* Pd5Al3 (Pbam, no. 55): DFT-r2SCAN bulk modulus B 175 GPa
* GePo (P213, no. 198): r²SCAN+rVV10 bulk modulus B 30 GPa
* NiAs-type iron mononitride (P63/mmc, no. 194): DFT-r2SCAN bulk modulus B 84 GPa; vs expt.: bulk modulus 185 GPa (single crystal, single-crystal synchrotron XRD in a diamond anvil cell)
* YWB4 (Cmmm, no. 65): DFT-r2SCAN bulk modulus B 228 GPa
* ZnN2O2F4 (C2/m, no. 12): r²SCAN+rVV10 bulk modulus B 51 GPa
* W5Mo4Re3C12 (P4/mmm): DFT-r2SCAN bulk modulus B 297 GPa
* changchengite (BiIrS): r²SCAN+rVV10 bulk modulus B 144 GPa
* orthorhombic vanadium pentoxide (Pmmn, no. 59): r²SCAN+rVV10 bulk modulus B 79 GPa; vs expt.: bulk modulus 50 GPa
* Cu3In (Pmmn, no. 59): r²SCAN+rVV10 bulk modulus B 131 GPa
* K2CuNpO6 (I4/m): r²SCAN+U bulk modulus B 58 GPa
* Ba2Pb (Fm-3m, no. 225): DFT-r2SCAN bulk modulus B 20 GPa
* Zr5IrSb3 (P63/mcm, no. 193): DFT-r2SCAN bulk modulus B 123 GPa